DFT results

crystal, space group, case, functional, remark, result, measured
Sn2GeSi3N8, R3m, "Ce_{Sn} (4-fold site), 1/4 substitution", DFT (PBEsol), -, calculated widest gap near the Fermi level 0.698 eV; calculated gap between filled and empty levels 0.698 eV, -
stannite HgCu2GeS4, I-42m, "Re_{Cu}, 1/8 substitution", HISS, "doubtful: the moment doesn't fit the electron count, so bands are partly filled on this k-mesh", calculated widest gap near the Fermi level 0.526 eV; calculated gap between filled and empty levels 0.000 eV; net spin moment of the cell 1.498 μB; largest spin moment on one atom 0.600 μB, "undoped HgCu2GeS4 (high-temperature orthorhombic, Pmn21): band gap = 1.6 eV"
MgCd3Se2Te2, P3m1, "S substituting for Se (site 1 of 4), 1 in 12", WC, -, calculated widest gap near the Fermi level 0.342 eV; calculated gap between filled and empty levels 0.342 eV, -
TaTl3S4, I-43m, -, DFT (r2SCAN), -, calculated widest gap near the Fermi level 2.869 eV; calculated gap between filled and empty levels 2.869 eV, band gap = 2.7 eV (optical absorption edge)
GaAgSTe, I2_12_12_1, -, hybrid DFT (HSE06), -, calculated widest gap near the Fermi level 1.573 eV; calculated gap between filled and empty levels 1.573 eV, -
Nb2Ba2O7, Cmc2_1, -, HISS, -, calculated widest gap near the Fermi level 5.181 eV; calculated gap between filled and empty levels 5.181 eV, -
Al2PSb, I-42d, "Sn_{Sb}, 1/16 substitution", DFT (r2SCAN), -, calculated widest gap near the Fermi level 1.058 eV; calculated gap between filled and empty levels 0.120 eV, -
barium nickel trioxide (BaNiO3), P6_3mc, "Nb_{Ni}, 1/6 substitution", hybrid DFT (HSE06), doubtful, calculated widest gap near the Fermi level 1.510 eV, -
AuScOSe, P2_1, "v_{Sc}[0] (site 2 of 2), 32-atom simulation cell", hybrid DFT (HSE06), doubtful, calculated widest gap near the Fermi level 0.261 eV; net spin moment of the cell 0.000 μB; largest spin moment on one atom 0.000 μB, -
Ga4SrBaO8, Imm2, "v_{Ga}[0], 28-atom simulation cell", hybrid DFT (HSE06), -, calculated widest gap near the Fermi level 2.448 eV; calculated gap between filled and empty levels 1.201 eV; net spin moment of the cell 3 μB; largest spin moment on one atom 0.762 μB, -
Al3Ga4P7, I-4m2, "Si_{P} (site 3 of 4), 7.14% Si-doped", hybrid DFT (HSE06), -, calculated widest gap near the Fermi level 1.704 eV; calculated gap between filled and empty levels 0.000 eV, -
MnB2TiO6, R-3, "H_{i}[0], 40-atom simulation cell", HSEsol, -, calculated widest gap near the Fermi level 1.437 eV; calculated gap between filled and empty levels 1.032 eV; net spin moment of the cell 21 μB; largest spin moment on one atom 4.450 μB, -
hexagonal dilithium peroxide, P6_3/mmc, "Mg_{Li} (site 2 of 2), 1/16 substitution", DSH, doubtful, calculated widest gap near the Fermi level 2.449 eV, "undoped LiO (P63/mmc): optical gap = 3.0 eV (powder, 295 K, UV/Vis diffuse reflectance)"
NiMnY2O6, C2/m, "H_{i}[0], 40-atom simulation cell", HISS, -, calculated widest gap near the Fermi level 3.286 eV; calculated gap between filled and empty levels 3.286 eV; net spin moment of the cell 21 μB; largest spin moment on one atom 2.867 μB, "NiMnY2O6 (P21/c): optical gap = 1.68 eV (assuming direct allowed transitions, at an unstated temperature, from a Tauc plot of absorption, on a polycrystal with some impurity phases)"
AuScO3, Cmmm, -, BEEF-vdW, -, calculated widest gap near the Fermi level 0.762 eV; calculated gap between filled and empty levels 0.762 eV, -
gamma-trigermanium tetranitride, -, -, hybrid DFT (HSE06), -, calculated widest gap near the Fermi level 3.445 eV; calculated gap between filled and empty levels 3.445 eV, -